Simulation summary

Experimentally, MgWO4 (P2/c) has a volume of 10.98 Å³/atom (diffraction). Within r²SCAN, MgWO4 (C2/m) is found to have a volume per atom of 13.4 Å³/atom.